{"formula": "rhombohedral Rh2RuAl4", "sg": "R3m, rhombohedral", "case": "biaxial ε∥ = -1%, (0001) plane", "xc": "HSE06", "remark": "doubtful: the average over energy may be far from the value at the Fermi level itself, and can even change the other way", "mean density of states in a window of roughly ±0.2 eV centred on EF [states/eV per atom]": 0.440}
{"formula": "V5Ru3", "sg": "P4/mmm", "xc": "TPSS", "mean density of states in a window of roughly ±0.2 eV centred on EF [states/eV per atom]": 1.091}
{"formula": "rhombohedral PdZnO2", "sg": "R-3m, rhombohedral", "xc": "PBEsol", "mean density of states in a window of roughly ±0.2 eV centred on EF [states/eV per atom]": 0.671, "Fermi velocity averaged over the Fermi surface [10⁵ m/s]": 3.788}
{"formula": "tetragonal V4Zn4Co", "sg": "I4/mmm, tetragonal", "xc": "vdW-DF-cx", "mean density of states in a window of roughly ±0.2 eV centred on EF [states/eV per atom]": 0.728}
{"formula": "monoclinic RhCo6", "sg": "C2/m, monoclinic", "xc": "TM", "mean density of states in a window of roughly ±0.2 eV centred on EF [states/eV per atom]": 1.055, "spin polarisation in the vicinity of the Fermi level [%]": -68.10, "maximum local spin moment [Bohr magnetons]": 1.802}
{"formula": "tetragonal Cu3CS4", "sg": "I-42m, tetragonal", "xc": "PBEsol", "mean density of states in a window of roughly ±0.2 eV centred on EF [states/eV per atom]": 0.615}
{"formula": "cubic VHg", "sg": "Pm-3m, cubic", "xc": "AM05", "remark": "not the ground state", "mean density of states in a window of roughly ±0.2 eV centred on EF [states/eV per atom]": 1.271, "Fermi velocity averaged over the Fermi surface [10⁵ m/s]": 2.188, "spin polarisation in the vicinity of the Fermi level [%]": 20.00, "maximum local spin moment [Bohr magnetons]": 0.877}
{"formula": "tetragonal Ag6HgGa", "sg": "P4/mmm, tetragonal", "xc": "r2SCAN", "mean density of states in a window of roughly ±0.2 eV centred on EF [states/eV per atom]": 0.304}
{"formula": "tetragonal Mn4FePtNi4", "sg": "P4mm, tetragonal", "xc": "AM05", "mean density of states in a window of roughly ±0.2 eV centred on EF [states/eV per atom]": 0.881, "spin polarisation in the vicinity of the Fermi level [%]": -26.68, "maximum local spin moment [Bohr magnetons]": 3.423}
{"formula": "tetragonal dichromium boride", "case": "pressurized to 4.5 GPa", "xc": "HSE06", "mean density of states in a window of roughly ±0.2 eV centred on EF [states/eV per atom]": 0.372}
{"formula": "trigonal ZrCo2Sb2", "sg": "P-3m1, trigonal", "xc": "MGGAC", "mean density of states in a window of roughly ±0.2 eV centred on EF [states/eV per atom]": 0.671}
{"formula": "FeCo", "sg": "Pnma", "case": "on the lattice of TiCo", "xc": "HSE06", "mean density of states in a window of roughly ±0.2 eV centred on EF [states/eV per atom]": 0.281, "spin polarisation in the vicinity of the Fermi level [%]": -18.72, "maximum local spin moment [Bohr magnetons]": 3.271, "lab value": "unstrained FeCo (Pm-3m): ordered moment 2.9 μB (for Fe, ordered alloy, neutron diffraction and magnetometer)"}
{"formula": "hexagonal ZrCo2Sb", "sg": "P63/mmc, hexagonal", "xc": "PBEsol+SOC", "mean density of states in a window of roughly ±0.2 eV centred on EF [states/eV per atom]": 0.911}
{"formula": "orthorhombic IrPtSi2", "sg": "Pmc21, orthorhombic", "xc": "HISS", "mean density of states in a window of roughly ±0.2 eV centred on EF [states/eV per atom]": 0.096}
{"formula": "Ta2MoTe6", "sg": "C2/m", "xc": "LDA", "remark": "doubtful", "mean density of states in a window of roughly ±0.2 eV centred on EF [states/eV per atom]": 0.353}
{"formula": "monoclinic PtNb2S4Se2", "sg": "C2/m, monoclinic", "case": "biaxial ε∥ = +2.4%, (010) plane", "xc": "rVV10", "mean density of states in a window of roughly ±0.2 eV centred on EF [states/eV per atom]": 0.190, "strain energy Es [meV/atom]": 7.900, "mean biaxial stress (tension positive) [GPa]": 2.370}
{"formula": "tetragonal Mo3Cr2", "sg": "P4/mmm, tetragonal", "case": "uniaxial ε_[001] = +2.4%, ε⊥ = 0", "xc": "LAK", "mean density of states in a window of roughly ±0.2 eV centred on EF [states/eV per atom]": 0.520}
{"formula": "rhombohedral Sr2CoGe", "sg": "R3m, rhombohedral", "case": "under uniaxial strain of +2% in the [0001] direction", "xc": "PBEsol", "mean density of states in a window of roughly ±0.2 eV centred on EF [states/eV per atom]": 1.020}
{"formula": "tetragonal UPSe", "sg": "P4/nmm, tetragonal", "xc": "AM05+U+SOC", "mean density of states in a window of roughly ±0.2 eV centred on EF [states/eV per atom]": 0.362, "maximum local spin moment [Bohr magnetons]": 1.490, "largest absolute orbital contribution to an atom's magnetic moment [Bohr magnetons]": 3.408, "lab value": "ordered moment 1.35 μB (for U, 4 K, neutron powder diffraction)"}
{"formula": "orthorhombic Ti2Br5Cl", "sg": "Amm2, orthorhombic", "case": "constrained to the Zr2Br5Cl lattice", "xc": "rVV10", "remark": "doubtful: two programs disagree under rVV10", "mean density of states in a window of roughly ±0.2 eV centred on EF [states/eV per atom]": 1.146, "spin polarisation in the vicinity of the Fermi level [%]": 63.48, "maximum local spin moment [Bohr magnetons]": 0.180}
{"formula": "tetragonal TaAu", "sg": "P4/mmm, tetragonal", "xc": "PBEsol", "mean density of states in a window of roughly ±0.2 eV centred on EF [states/eV per atom]": 0.661, "Fermi velocity averaged over the Fermi surface [10⁵ m/s]": 6.280, "Voigt–Reuss–Hill shear modulus [GPa]": 83.22, "aggregate Young's modulus Y (VRH) [GPa]": 221.5, "elastic stiffness coefficient c11 [GPa]": 316.7, "elastic stiffness coefficient c12 [GPa]": 144.8}
{"formula": "tetragonal TaNbRh6", "sg": "P4/mmm, tetragonal", "case": "(001) in-plane biaxial strain of -4.5%, no out-of-plane cell relaxation", "xc": "HSE06", "mean density of states in a window of roughly ±0.2 eV centred on EF [states/eV per atom]": 0.309}
{"formula": "delta-WN", "sg": "P-6m2", "case": "+1.5% uniaxial strain along [0001]", "xc": "PBEsol", "mean density of states in a window of roughly ±0.2 eV centred on EF [states/eV per atom]": 0.513, "Fermi velocity averaged over the Fermi surface [10⁵ m/s]": 7.201, "strain energy Es [meV/atom]": 3.389, "applied uniaxial stress (σ > 0 for tension) [GPa]": 7.470}
{"formula": "hexagonal ScTiPt", "sg": "P-62m, hexagonal", "xc": "BEEF-vdW", "mean density of states in a window of roughly ±0.2 eV centred on EF [states/eV per atom]": 0.798}